DFT results

wurtzite ZnSe (P63mc), +2% biaxial strain in the (0001) plane by DFT-PBEsol → ΔE vs. the undeformed cell 6.738 meV/atom, mean in-plane normal stress in the tension-positive convention 2.470 GPa
ScInO3 (R3c), on the lattice of InGaO3 by DFT-PBEsol → εs 13.2
Li-Pt-Ga compound Li2PtGa (F-43m), +3% isotropic strain within the (110) plane by optB88-vdW → D(E) averaged from about 0.2 eV below to about 0.2 eV above EF 0.347 states/eV per atom, Fermi velocity averaged over the Fermi surface 8.367 10⁵ m/s
gallium aluminum nitride Ga2AlN3 (P6_3mc) by DFT-PBEsol → B0 193 GPa
Sc2Ge2O5 (P-3m1) by DFT (LDA) (remark: doubtful) → mh* (harmonic average over directions) 1.850 m_e
LiAg3Cl4 (P-43m), -3% biaxial strain in the (001) plane, other dimensions held by DFT-PBE → ΔE vs. the undeformed cell 9.480 meV/atom, mean in-plane normal stress in the tension-positive convention -1.952 GPa
SiSn (P-3m1) by PET-MAD-S 1.6 (machine-learned potential) → mean atomic volume 27.0 A^3/atom
cesium lutetium titanium oxide CsLuTi2O6 (Amm2) by DFT-r2SCAN → mean atomic volume 12.8 A^3/atom
chalcopyrite CuGaSe2, pressurized to 3 GPa by PBEsol+U → calculated band gap Eg 0.87 eV; vs experiment: CuGaSe2 (chalcopyrite, I-42d) at ambient pressure: band gap 1.68 eV (300 K)
BaZrO3 (P63/mmc) by DFT-PBEsol → mean atomic volume 15.2 A^3/atom; vs experiment: BaZrO3 (Pm-3m): volume 14.73 Å³/atom (diffraction)
bcc Mo, pressurized to 3 GPa by DFT-PBEsol → D(E) averaged from about 0.2 eV below to about 0.2 eV above EF 0.619 states/eV per atom, Fermi velocity averaged over the Fermi surface 8.130 10⁵ m/s, melting temperature 2911 K; vs experiment: Mo (Im-3m) at ambient pressure: melting point 2600 °C (metal wire)
titanium hafnium niobium oxide TiHf2NbO8 (Pmmm), +2.4% isotropic strain within the (100) plane by DFT-PBEsol → magnetization M 0.02 μ_B/atom
sodium niobium oxide Na3NbO8 (I-42m), +1% isotropic strain within the (001) plane by PW91 → calculated direct band gap 2.744 eV
magnesium rhenium sulfide MgReS4 (P2/m) by PET-OMat-S (machine-learned potential) → mean atomic volume 17.9 A^3/atom
Fe-Ni-Cd-Zn compound FeNiCdZn (Pmm2), +1.2% isotropic strain within the (001) plane by MACE-MPA-0 (machine-learned potential) → ΔE vs. the undeformed cell 1.895 meV/atom, mean in-plane normal stress in the tension-positive convention 1.713 GPa
Na-W compound NaW7 (P-4m2), -3% isotropic strain within the (110) plane by PET-OMAD-S (machine-learned potential) → ΔE vs. the undeformed cell 32.84 meV/atom, mean in-plane normal stress in the tension-positive convention -11.60 GPa